{"formula": "Al₂CS", "sg": "P3m1", "case": "(112̄0) face, 6.9 Å thick film", "xc": "GGA-PBEsol", "ionization energy [eV]": 4.95}
{"formula": "PtNiO4", "sg": "C2/m", "case": "sheet, 1 layer", "xc": "PBE+D3(BJ)", "ionization energy [eV]": 7.34}
{"formula": "GeO₂", "case": "(0001) thin film, around 10 angstroms thick, outermost oxygen swapped out for sulfur", "xc": "DFT-LDA", "ionization energy [eV]": 5.52}
{"formula": "SnSSe", "sg": "P6₃mc", "case": "isolated sheet, N = 4 layers", "xc": "HSEsol", "remark": "doubtful", "ionization energy [eV]": 6.91}
{"formula": "InS", "sg": "P6₃/mmc", "case": "isolated sheet, N = 4 layers", "xc": "PBE+D3(BJ)", "ionization energy [eV]": 5.90}
{"formula": "Ge5Si2C3", "sg": "R3m", "case": "(11-20) surface, 6.9 Å film", "xc": "DFT-LDA", "ionization energy [eV]": 4.72}
{"formula": "h-GaTe", "case": "isolated sheet, N = 3 layers", "experiment": "GaTe (C2/m): ionisation energy 4.95 eV", "xc": "rSCAN", "ionization energy [eV]": 5.01}
{"formula": "In₂PAs", "sg": "I4̄2d", "case": "(110) face, 8.4 Å thick film", "xc": "HSE06@PBE", "ionization energy [eV]": 5.39}
{"formula": "HfSiO₄", "sg": "Cmmm", "case": "(010) face, 6.5 Å thick film", "xc": "GGA-PBE", "ionization energy [eV]": 7.43}
{"formula": "MgZnO₂", "sg": "P4/mmm", "case": "(110) face, 10.5 Å thick film", "xc": "GGA-PBEsol", "ionization energy [eV]": 4.44}
{"formula": "InGaAlP₃", "sg": "P3m1", "case": "(112̄0) face, 7.9 Å thick film", "xc": "MS2", "ionization energy [eV]": 5.70}
{"formula": "Ta2O5", "sg": "Cmmm", "case": "(010) surface, 6.6 Å film", "xc": "GGA-PBE", "ionization energy [eV]": 5.61}
{"formula": "LiSbTe₂", "sg": "P4̄2₁m", "case": "(100) face, 14.6 Å thick film", "xc": "HSE", "ionization energy [eV]": 5.13}
{"formula": "Ga₃AlAs₄", "sg": "P3m1", "case": "(112̄0) face, 10.0 Å thick film", "xc": "HSE06+D3(BJ)", "ionization energy [eV]": 5.60}
{"formula": "CdSiCTe", "sg": "P3m1", "case": "(11-20) surface, 5.8 Å film", "xc": "GGA-PBEsol", "ionization energy [eV]": 4.55}
{"formula": "Al₂PAs", "sg": "P3m1", "case": "(112̄0) face, 7.8 Å thick film", "xc": "r²SCAN", "ionization energy [eV]": 5.95}
{"formula": "ReAg₂Cl₆", "sg": "R3̄", "case": "isolated sheet, 1L", "xc": "DFT-LDA", "ionization energy [eV]": 6.33}
{"formula": "GaAlN₂", "sg": "P3m1", "case": "(112̄0) face, 9.5 Å thick film", "xc": "HSE06@PBE", "ionization energy [eV]": 6.71}
{"formula": "TiSnSe4", "sg": "Imma", "case": "(110) surface, 10.4 Å film", "xc": "GGA-PBEsol", "ionization energy [eV]": 5.73}
{"formula": "BiSbTe3", "sg": "P2/m", "case": "sheet, 1 layer", "xc": "PBE+D3(BJ)", "ionization energy [eV]": 5.08}
{"formula": "cinnabar HgTe", "sg": "P3₁21", "case": "(101̄0) face, 6.8 Å thick film", "experiment": "HgTe (F-43m): ionisation energy 5.5 eV (photoelectric threshold)", "xc": "HSE06@PBE", "ionization energy [eV]": 5.17}
{"formula": "CrSiTe₃", "sg": "R3̄", "case": "isolated sheet, N = 3 layers", "xc": "DFT-LDA", "ionization energy [eV]": 5.38}
{"formula": "rock salt SnSe", "sg": "Fm3̄m", "case": "(001) face, 14.9 Å thick film", "experiment": "SnSe (orthorhombic (GeS-type, Pnma)): ionisation energy 4.92 eV ((100) face, XPS secondary cut-off)", "xc": "GGA-PBEsol", "ionization energy [eV]": 4.06}
{"formula": "SnGeSe₂", "sg": "P2₁/m", "case": "isolated sheet, 1L", "xc": "GGA-PBEsol", "ionization energy [eV]": 4.87}
{"formula": "TiO2", "case": "(001) film, about 9 Å thick", "xc": "TPSS", "ionization energy [eV]": 6.60}
{"formula": "wurtzite MgO", "case": "(112̄0) face, 9.9 Å thick film", "experiment": "MgO (Fm-3m): ionisation energy 6.7 eV (MIES)", "xc": "r²SCAN", "ionization energy [eV]": 5.92}
{"formula": "ilmenite-type MgSnO₃", "sg": "R3̄", "case": "(0001) face, 19.0 Å thick film", "xc": "GGA-PBE", "ionization energy [eV]": 6.12}
{"formula": "sanmartinite (ZnWO₄)", "case": "(001) face, 7.4 Å thick film", "xc": "GGA-PBEsol", "ionization energy [eV]": 7.60}
{"formula": "Al₄P₃As", "sg": "Cm", "case": "(010) face, 3.9 Å thick film", "xc": "GGA-PBE", "ionization energy [eV]": 5.97}
{"formula": "In₂SbCl", "sg": "P6̄m2", "case": "isolated sheet, 1L", "xc": "DFT-LDA", "remark": "doubtful", "ionization energy [eV]": 4.94}
{"formula": "MgSn₅O₆", "sg": "Pmm2", "case": "isolated sheet, N = 2 layers", "xc": "PBE+D3(BJ)", "remark": "doubtful", "ionization energy [eV]": 3.92}
{"formula": "Zn2CdHg3Te6", "sg": "Cm", "case": "(010) surface, 6.7 Å film", "xc": "GGA-PBEsol", "ionization energy [eV]": 5.38}